DFT results

## InAl3P2Sb2 [R3m]
PET-OMat-S (machine-learned potential) results
B0: 56 GPa

## InCu5Sn2 [Amm2]
MACE-MPA-0 (machine-learned potential) results
mean atomic volume: 16.6 Å³/atom

## Nb3Mo3Ge2Si [P-62m]
DFT (LDA) results
ΔHf: -0.48 eV per atom

## MgHg3SSe2Te [Cm], -1.2% equibiaxial strain in (100)
mBJ results
calculated band gap: 0.98 eV

## VNbMoP3 [R3]
DFT-PBEsol results
remark: without LO-TO splitting
highest-frequency Γ mode without LO–TO splitting: 420 1/cm

## Cs2PbS2O8 [R-3m]
DFT-PBEsol results
c33: 34.12 GPa
c44: 18.97 GPa
highest zone-center phonon frequency of the computed cell: 1134 1/cm
ν_VRH: 0.336
longitudinal sound velocity vl (polycrystalline): 2.940 km s⁻¹
polycrystalline transverse sound velocity: 1.460 km s⁻¹

## TiNb2Fe2Pd [I4mm]
MS2 results
density of states within about 0.4 eV of the Fermi energy: 0.703 states/eV per atom

## BaCaZnCd [F-43m]
DFT-PBEsol results
calculated band gap: 0.00 eV

## SrPdMnSiGe [C2]
DFT-HSE06 results
magnetic moment: 0.81 μ_B/atom

## HfCo4Pt [F-43m]
LAK results
magnetic moment: 1.23 μ_B/atom

## Zn4SeSPo2 [I-4]
DFT-HSE06 results
ΔHf: -0.62 eV per atom

## ditantalum pentoxide [C2/m], at p = 6 GPa
DFT-r2SCAN results
remark: without LO-TO splitting
highest-frequency Γ mode without LO–TO splitting: 1013 1/cm

## Ba2CuNiGe6 [Amm2], at p = 8 GPa
MACE-MPA-0 (machine-learned potential) results
mean atomic volume: 19.3 Å³/atom

## PbMg4Te3Se2 [C2/m]
DFT-PBEsol results
B0: 53 GPa

## trichromium silicide [Fm-3m]
DFT-r2SCAN results
remark: doubtful
min. optical phonon freq. at Γ (imag. as negative): 214.8 1/cm

## Ta6Cd3Ag [Amm2]
PET-OMAD-S (machine-learned potential) results
min. optical phonon freq. at Γ (imag. as negative): 30.97 1/cm

## Hf2SSe2Te [P3m1]
HSE06+D3(BJ) results
mean atomic volume: 24.2 Å³/atom

## M-type yttrium orthotantalate
GW (G₀W₀@HSE06) results
calculated smallest direct gap: 6.557 eV
observed: band gap = 5.0 eV (transmittance)

## ZrAsSe [Immm]
DFT-PBEsol results
Debye temperature from elastic wave velocities: 387.7 K

## LiHfRhPb [F-43m]
DFT-PBEsol results
total (electronic + ionic) dielectric constant: 30.1

## CGe4Si [P3m1]
DFT-HSE06 results
density of states within about 0.2 eV of the Fermi energy: 0.054 states/eV per atom

## Mg2SiGePSb3 [P1]
DFT-PBEsol results
B0: 50 GPa

## L1₂-ordered Pd3Ag
EAM (force field) results
remark: without LO-TO splitting
highest-frequency Γ mode without LO–TO splitting: 206 1/cm

## Cu2ZrBi2 [P-3m1]
DFT-r2SCAN results
remark: without LO-TO splitting
highest-frequency Γ mode without LO–TO splitting: 204 1/cm

## HfZrBi [I4/mmm]
DFT-HSE06 results
density of states within about 0.2 eV of the Fermi energy: 0.557 states/eV per atom

## LiY2AuO2Te2 [P-4m2], ε_[100] = +1.6%, uniaxial
DFT-PBEsol results
remark: without LO-TO splitting
highest-frequency Γ mode without LO–TO splitting: 467 1/cm

## YScIn2N4 [P-42m]
PET-MAD-S 1.6 (machine-learned potential) results
mean atomic volume: 16.0 Å³/atom

## MgPbCdSnTe4 [P2/m]
MACE-MPA-0 (machine-learned potential) results
ΔHf: -0.46 eV per atom

## CsRbInBr5 [Pmmm]
SCAN results
calculated band gap: 2.32 eV

## MgZn3Te4 [P-42m], cell parameters taken from MnZn3Te4
DFT-r2SCAN results
calculated band gap: 1.95 eV
observed: unstrained MgZn3Te4 (alloy, F-43m): band gap = 2.4 eV (UV-vis-NIR transmittance)

## In3GaAs2Sb2 [C2/m]
DFT-HSE06 results
Debye temperature from elastic wave velocities: 214.8 K

## LiZrCu4 [F-43m]
DFT-PBEsol results
density of states within about 0.2 eV of the Fermi energy: 0.595 states/eV per atom
VRH shear modulus G: 55.67 GPa
Young's modulus (Voigt–Reuss–Hill average): 145.4 GPa
c11: 182.0 GPa
c12: 96.40 GPa
c44: 66.37 GPa